orthorhombic Nd$_{2}$Te$_{3}$ (neodymium telluride) [Pnma] / vdW-DF2 / volume 36.2 Å³/atom; vs experiment: volume = 31.72 Å³/atom (153 K, diffraction)
cubic Y$_{3}$Fe$_{5}$O$_{12}$ (yttrium iron oxide) [Ia$\bar{3}$d] / revPBE+D3 / energy of formation -2.13 eV/atom; vs experiment: formation enthalpy = -4980 kJ/mol (cubic garnet, powder, 298 K, oxide melt drop solution calorimetry)
GaAs (gallium arsenide) / r²SCAN+D3 / bulk modulus 75 GPa; vs experiment: bulk modulus = 74.8 GPa (zincblende)
RbTi2(PO4)3 [R-3c] / rVV10 / computed least direct gap 2.71 eV
filled skutterudite CeRu4Sb12 / DFT (LDA) / elastic constant C33 230 GPa / elastic constant C44 51.2 GPa / elastic constant C66 51.2 GPa
monoclinic Li$_{3}$NiCoMnO$_{6}$ [C2] / revPBE / energy of formation -1.46 eV/atom
perovskite BaZrS$_{3}$ / r²SCAN+D3 / electronic permittivity 8.27
CsCl-type CsAu [Pm$\bar{3}$m], at the r2SCAN geometry / an optimally tuned hybrid with spin-orbit coupling / computed band gap 1.54 eV; vs experiment: optical gap = 2.6 eV (CsCl type, 298 K)
monoclinic ZnAs$_{2}$ / OFR2 / computed least direct gap 0.40 eV; vs experiment: band gap = 0.9 eV (298 K)
orthorhombic CaIrO$_{3}$ (calcium iridium oxide) [Cmcm] / BLYP / isotropic shear modulus 66.3 GPa / isotropic Young's modulus 173 GPa / isotropic Poisson's ratio 0.304 / elastic constant C11 345 GPa / elastic constant C12 79.2 GPa / elastic constant C13 57.3 GPa
tetragonal Zn$_{3}$P$_{2}$S$_{8}$ [P$\bar{4}$n2] / vdW-DF-cx / lattice constant a 7.712 Å / lattice constant c 9.084 Å; vs experiment: a = 7.823, c = 9.053 Å (diffraction)
cubic RbBH4 [F-43m] / BEEF-vdW / energy of formation -0.40 eV/atom; vs experiment: RbBH4 (Fm-3m): formation enthalpy = -246 kJ/mol (298 K)
Re3B [Cmcm] / PET-MAD, Reuss's bound at 300 K, on a structure that the potential relaxed and DFT didn't / bulk modulus 272 GPa; vs experiment: bulk modulus = 393 GPa (synchrotron X-ray diffraction under pressure)
spinel ZnCo$_{2}$O$_{4}$ / AM05 / lattice constant a 8.045 Å; vs experiment: a = 8.047 Å (spinel)
tetragonal Mn$_{7}$SiO$_{12}$ [I4$_{1}$/acd] / MS2 / energy of formation -2.04 eV/atom; vs experiment: formation enthalpy = -4260 kJ/mol (braunite, 298.15 K)
hexagonal LaCu$_{2}$ intermetallic [P6/mmm] / LAK / volume 22.1 Å³/atom; vs experiment: volume = 20.81 Å³/atom (diffraction)
brucite (Mg(OH)$_{2}$) / BLYP / isotropic shear modulus 23.7 GPa / isotropic Young's modulus 55.9 GPa / isotropic Poisson's ratio 0.178 / elastic constant C11 138 GPa / elastic constant C12 38.4 GPa / elastic constant C13 3.9 GPa; vs experiment: shear modulus = 33.4 GPa (Brillouin elastic constants), C11 = 156.7 GPa (brucite, trigonal, single crystal, 300 K, Brillouin scattering), C12 = 44.4 GPa (brucite (CdI2-type, trigonal), single crystal, 300 K, Brillouin spectroscopy), C13 = 12 GPa (brucite, trigonal, single crystal, 300 K, Brillouin scattering)
YbFe2O4 [R-3m] / DFT-PBE / volume 12.5 Å³/atom; vs experiment: volume = 12.33 Å³/atom (diffraction)
2H-MoSe$_{2}$ [P6$_{3}$/mmc] / B3LYP (remark: it relaxed far from the starting structure) / volume 32.2 Å³/atom
zinc-blende BP [F-43m] / DFT-HSE06 / computed least direct gap 4.36 eV; vs experiment: BP (F-43m): smallest direct gap = 4.25 eV (film, photo- and electroreflectance)
corundum-type Mg$_{4}$Ta$_{2}$O$_{9}$ [P$\bar{3}$c1] / revPBE / volume 11.3 Å³/atom; vs experiment: volume = 10.82 Å³/atom (diffraction)
orthorhombic CsHoZnTe$_{3}$ (cesium holmium zinc telluride) [Cmcm] / B3LYP / lattice constant a 4.513 Å / lattice constant b 17.586 Å / lattice constant c 11.913 Å; vs experiment: a = 4.376, b = 16.721, c = 11.582 Å (153 K, diffraction, on the paper's own axes)
CsCl-type CsBr [Pm-3m] / r²SCAN-L / TO phonon at Γ 70.2 cm⁻¹; vs experiment: zone-centre TO phonon = 73 cm⁻¹ (CsCl type, infrared reflectivity oscillator fit)
monoclinic WAl$_{4}$ intermetallic [Cm] / PET-MAD (a learned potential that was trained on r²SCAN), at its own relaxed structure and not DFT's / energy of formation -0.16 eV/atom